Calculated properties

At the the learned potential PET-MAD, at its own relaxed structure and not DFT's level, bismuth zinc telluride (Bi<sub>2</sub>Zn<sub>2</sub>Te<sub>5</sub>) (P-3m1) shows a MLIP-relaxed volume of 33.79 Å^3/atom, a formation energy from a machine learning potential at its own optimized geometries of -0.375 eV atom⁻¹ and a MLIP energy above competing phases (MLIP-relaxed structures) of 51 meV per atom.
According to the learned potential PET-MAD, at its own relaxed structure and not DFT's, strontium platinum telluride (SrPtTe<sub>4</sub>) (P4/mcc) has a MLIP-relaxed volume of 34.90 Å^3/atom, a formation energy from a machine learning potential at its own optimized geometries of -0.750 eV atom⁻¹ and a MLIP energy above competing phases (MLIP-relaxed structures) of 170 meV per atom.
At the the learned potential PET-MAD, at its own relaxed structure and not DFT's level, YC3N5 (P-1) shows a MLIP-relaxed volume of 10.15 Å^3/atom, a formation energy from a machine learning potential at its own optimized geometries of -0.500 eV atom⁻¹ and a MLIP energy above competing phases (MLIP-relaxed structures) of 82 meV per atom.
At the the learned potential PET-MAD, at its own relaxed structure and not DFT's level, Ti3AlP4 (I-4m2) shows a MLIP-relaxed volume of 15.69 Å^3/atom, a formation energy from a machine learning potential at its own optimized geometries of -0.840 eV atom⁻¹ and a MLIP energy above competing phases (MLIP-relaxed structures) of 332 meV per atom.
According to the learned potential PET-OMATPES, at its own relaxed structure and not DFT's, barium nickel arsenide (Ba<sub>2</sub>NiAs<sub>2</sub>) (Ibam) has a MLIP-relaxed volume of 28.96 Å^3/atom, a formation energy from a machine learning potential at its own optimized geometries of -0.998 eV atom⁻¹ and a MLIP energy above competing phases (MLIP-relaxed structures) of 115 meV per atom.
At the the learned potential PET-OMATPES, at its own relaxed structure and not DFT's level, copper nickel telluride (CuNiTe<sub>2</sub>) (P3m1) shows a MLIP-relaxed volume of 23.23 Å^3/atom, a formation energy from a machine learning potential at its own optimized geometries of -0.119 eV atom⁻¹ and a MLIP energy above competing phases (MLIP-relaxed structures) of 64 meV per atom.
At the the learned potential PET-MAD, at its own relaxed structure and not DFT's level, barium tellurite (BaTeO<sub>3</sub>) (C2/m) shows a MLIP-relaxed volume of 18.61 Å^3/atom, a formation energy from a machine learning potential at its own optimized geometries of -2.038 eV atom⁻¹ and a MLIP energy above competing phases (MLIP-relaxed structures) of 49 meV per atom. In experiments on BaTeO3 (P21/m), the volume is 18.76 Å³/atom (diffraction).
At the the learned potential PET-MAD, at its own relaxed structure and not DFT's level, tungsten germanide (W<sub>3</sub>Ge<sub>2</sub>) (P-3m1) shows a MLIP-relaxed volume of 19.62 Å^3/atom, a formation energy from a machine learning potential at its own optimized geometries of 0.117 eV atom⁻¹ and a MLIP energy above competing phases (MLIP-relaxed structures) of 117 meV per atom.
According to the learned potential PET-MAD, at its own relaxed structure and not DFT's, platinum phosphide (Pt<sub>3</sub>P<sub>2</sub>) (Cm) has a MLIP-relaxed volume of 17.49 Å^3/atom, a formation energy from a machine learning potential at its own optimized geometries of -0.398 eV atom⁻¹ and a MLIP energy above competing phases (MLIP-relaxed structures) of 143 meV per atom.
According to the learned potential PET-MAD, at its own relaxed structure and not DFT's, ordered CuTe<sub>0.5</sub>S<sub>0.5</sub> (P-4m2) has a MLIP-relaxed volume of 20.69 Å^3/atom, a formation energy from a machine learning potential at its own optimized geometries of -0.197 eV atom⁻¹ and a MLIP energy above competing phases (MLIP-relaxed structures) of -7 meV per atom.
According to the learned potential PET-OMATPES, at its own relaxed structure and not DFT's, manganese germanide (MnGe<sub>2</sub>) (P4/mmm) has a MLIP-relaxed volume of 16.52 Å^3/atom, a formation energy from a machine learning potential at its own optimized geometries of -0.006 eV atom⁻¹ and a MLIP energy above competing phases (MLIP-relaxed structures) of 152 meV per atom.
At the the learned potential PET-MAD, at its own relaxed structure and not DFT's level, BaSrCu2S3 (P21/m) shows a MLIP-relaxed volume of 23.23 Å^3/atom, a formation energy from a machine learning potential at its own optimized geometries of -1.450 eV atom⁻¹ and a MLIP energy above competing phases (MLIP-relaxed structures) of 73 meV per atom.
According to the learned potential PET-MAD, at its own relaxed structure and not DFT's, SrCu<sub>2</sub>Sn<sub>2</sub> intermetallic (C2/m) has a MLIP-relaxed volume of 22.36 Å^3/atom, a formation energy from a machine learning potential at its own optimized geometries of -0.378 eV atom⁻¹ and a MLIP energy above competing phases (MLIP-relaxed structures) of 2 meV per atom.
According to the learned potential PET-MAD, at its own relaxed structure and not DFT's, LaBeBCO<sub>6</sub> (P2<sub>1</sub>) has a MLIP-relaxed volume of 10.42 Å^3/atom, a formation energy from a machine learning potential at its own optimized geometries of -2.654 eV atom⁻¹ and a MLIP energy above competing phases (MLIP-relaxed structures) of 86 meV per atom.
According to the learned potential PET-MAD, at its own relaxed structure and not DFT's, CaIr3 (Pm-3m) has a MLIP-relaxed volume of 16.13 Å^3/atom, a formation energy from a machine learning potential at its own optimized geometries of 0.035 eV atom⁻¹ and a MLIP energy above competing phases (MLIP-relaxed structures) of 433 meV per atom.
According to the learned potential PET-MAD, at its own relaxed structure and not DFT's, Sc<sub>2</sub>Si<sub>2</sub>N<sub>4</sub>Se (Pnma) has a MLIP-relaxed volume of 14.26 Å^3/atom, a formation energy from a machine learning potential at its own optimized geometries of -1.513 eV atom⁻¹ and a MLIP energy above competing phases (MLIP-relaxed structures) of 165 meV per atom.
According to the learned potential PET-MAD, at its own relaxed structure and not DFT's, spinel zirconium(IV) nitride has a MLIP-relaxed volume of 13.55 Å^3/atom, a formation energy from a machine learning potential at its own optimized geometries of -1.817 eV atom⁻¹ and a MLIP energy above competing phases (MLIP-relaxed structures) of 7 meV per atom. When Zr3N4 (I-43d) is measured, the volume is 10.94 Å³/atom (diffraction).
According to the learned potential PET-MAD, at its own relaxed structure and not DFT's, Nb<sub>2</sub>Pd intermetallic (I4/mmm) has a MLIP-relaxed volume of 16.93 Å^3/atom, a formation energy from a machine learning potential at its own optimized geometries of -0.197 eV atom⁻¹ and a MLIP energy above competing phases (MLIP-relaxed structures) of 32 meV per atom.
At the the learned potential PET-MAD, at its own relaxed structure and not DFT's level, GaB (P-1) shows a MLIP-relaxed volume of 13.60 Å^3/atom, a formation energy from a machine learning potential at its own optimized geometries of 0.228 eV atom⁻¹ and a MLIP energy above competing phases (MLIP-relaxed structures) of 228 meV per atom.
According to the learned potential PET-MAD, at its own relaxed structure and not DFT's, BiSc2O5 (Amm2) has a MLIP-relaxed volume of 14.50 Å^3/atom, a formation energy from a machine learning potential at its own optimized geometries of -2.764 eV atom⁻¹ and a MLIP energy above competing phases (MLIP-relaxed structures) of 71 meV per atom.
At the the learned potential PET-MAD, at its own relaxed structure and not DFT's level, LaAu3 (Cmcm) shows a MLIP-relaxed volume of 22.26 Å^3/atom, a formation energy from a machine learning potential at its own optimized geometries of -0.692 eV atom⁻¹ and a MLIP energy above competing phases (MLIP-relaxed structures) of 38 meV per atom.
At the the learned potential PET-MAD, at its own relaxed structure and not DFT's level, magnesium zirconium tin oxide (MgZrSnO<sub>4</sub>) (Pna2<sub>1</sub>) shows a MLIP-relaxed volume of 12.63 Å^3/atom, a formation energy from a machine learning potential at its own optimized geometries of -2.726 eV atom⁻¹ and a MLIP energy above competing phases (MLIP-relaxed structures) of 144 meV per atom.
According to the learned potential PET-MAD, at its own relaxed structure and not DFT's, silver platinum sulfide (Ag<sub>2</sub>PtS<sub>3</sub>) (C2/m) has a MLIP-relaxed volume of 20.86 Å^3/atom, a formation energy from a machine learning potential at its own optimized geometries of -0.212 eV atom⁻¹ and a MLIP energy above competing phases (MLIP-relaxed structures) of 76 meV per atom.
At the the learned potential PET-MAD, at its own relaxed structure and not DFT's level, κ-Ga2O3 (Pna21) shows a MLIP-relaxed volume of 10.16 Å^3/atom, a formation energy from a machine learning potential at its own optimized geometries of -2.076 eV atom⁻¹ and a MLIP energy above competing phases (MLIP-relaxed structures) of 16 meV per atom. Experimentally, Ga2O3 (C2/m) has a volume of 10.44 Å³/atom (273 K, diffraction) and a formation enthalpy of -2.239 eV/atom (298 K).